DFT results

TaSi3C2Ge2 in Pm, monoclinic, +0.8% uniaxial strain along [100] / PET-OMat-S (machine-learned potential) / V/N 14.7 A^3/atom
alpha-ThSi2-type LaSi2 in I41/amd / vdW-DF-cx / V/N 21.5 A^3/atom
ordered Hf0.25Zr0.5Ti0.25Si in Pmm2, orthorhombic, at 4 GPa / PET-MAD-S 1.6 (machine-learned potential) / V/N 16.8 A^3/atom
elemental magnesium in Im-3m, cubic / DFT-PBEsol / V/N 22.4 A^3/atom; vs measured: Mg (P63/mmc): volume 23.24 Å³/atom (diffraction)
VNbO4 in Pmma, +3% uniaxial strain along [010] / DFT-PBE / V/N 18.1 A^3/atom
Na2MnGeO5 in P4/nmm / PBE+U / V/N 12.8 A^3/atom
MgRuP2 in R3m / SevenNet-l3i5 (machine-learned potential) / V/N 20.6 A^3/atom
YScGa4N6 in Cm, +1.2% biaxial strain in the (001) plane / MACE-MPA-0 (machine-learned potential) / V/N 13.1 A^3/atom
ordered Mg0.5Cd0.5S0.5Se0.5 in Pmm2, orthorhombic / DFT (r2SCAN) / V/N 25.7 A^3/atom
Fe-Pt-Pd compound Fe12Pt3Pd in I4/mmm, tetragonal / EAM (force field) / V/N 12.1 A^3/atom
rock-salt vanadium(II) oxide in Fm-3m, cubic / DFT-PBE / V/N 9.1 A^3/atom; vs measured: volume 8.57 Å³/atom (diffraction)
Mg2GeSiO6 in R3, R3 order with 12% unlike pairs / rigid-ion Morse (force field) / V/N 9.8 A^3/atom
cubic perovskite rubidium germanium triiodide / PET-OMat-S (machine-learned potential) / V/N 42.7 A^3/atom; vs measured: volume 43.07 Å³/atom (diffraction)
zinc bismuth sulfide (Zn4Bi2S) in P4/mmm, tetragonal / PET-MAD-S 1.6 (machine-learned potential) / V/N 24.5 A^3/atom
ordered TiVSi1.5Ge0.5 in Pmm2, orthorhombic, +1.5% uniaxial strain along [001] / PET-MAD-S 1.6 (machine-learned potential) / V/N 14.3 A^3/atom
silver antimonide (Ag2Sb) in P4/nmm, tetragonal / DFT-PBEsol / V/N 20.2 A^3/atom
rutile SnO2 in P42/mnm, -1% uniaxial strain along [001] / rigid-ion Morse (force field) / V/N 11.9 A^3/atom; vs measured: unstrained SnO2 (P42/mnm): volume 11.92 Å³/atom (diffraction)
LaAu3SiAl in P2/m, monoclinic, -1.5% uniaxial strain along [100] / optB88-vdW / V/N 20.1 A^3/atom
SiPd in I-4m2 / PET-MAD-S 1.6 (machine-learned potential) / V/N 15.5 A^3/atom; vs measured: SiPd (Pnma): volume 14.65 Å³/atom (diffraction)
zinc-blende ZnSe in F-43m, cubic, +0.5% biaxial strain in the (001) plane / DFT-PBEsol / V/N 22.5 A^3/atom; vs measured: unstrained ZnSe (F-43m): volume 22.55 Å³/atom (diffraction)
zinc-blende GaAs in F-43m / GFN1-xTB (tight binding) / V/N 24.1 A^3/atom; vs measured: volume 22.59 Å³/atom (diffraction)
ZrTi3Si2Ge2 in Pmm2, at 8 GPa / DFT (LDA) / V/N 14.5 A^3/atom
ordered Ge0.5Si2.5N4 in R-3m, rhombohedral / DFT (r2SCAN) / V/N 8.5 A^3/atom
vanadium cobalt nickel silicide (VCo2NiSi2) in P2_1/m, monoclinic, -1% uniaxial strain along [001] / PET-OMat-S (machine-learned potential) / V/N 11.5 A^3/atom
Ta2Si4CGe5 in P3m1 / DFT-PBE / V/N 17.4 A^3/atom
LiSbO2 in P3m1, trigonal, at 1 GPa / PET-MAD-S 1.6+D3(BJ) (machine-learned potential) (remark: doubtful: it relaxed to a cell whose proportions differ from the given one's by over 8%) / V/N 15.6 A^3/atom
nickelous iodide in C2/m, monoclinic, -2.4% uniaxial strain along [100] / rVV10 / V/N 29.3 A^3/atom
magnesium tantalum silicide (MgTa11Si8) in P4/m, tetragonal / DFT-PBE / V/N 15.9 A^3/atom
zinc telluride in F-43m, cubic, +2% biaxial strain in the (111) plane / bond-order (force field) / V/N 28.0 A^3/atom; vs measured: unstrained ZnTe (F-43m): volume 28.22 Å³/atom (diffraction)
ordered In0.5Ga0.5P0.5Sb0.5 in Pmm2, orthorhombic / DFT-PBE / V/N 28.1 A^3/atom
Pt-Pd compound PtPd2 in I4/mmm, tetragonal, +1% uniaxial strain along [100] / DFT-PBE / V/N 15.4 A^3/atom
CuAuBrI in P3m1, trigonal / PET-MAD-S 1.6+D3(BJ) (machine-learned potential) / V/N 25.9 A^3/atom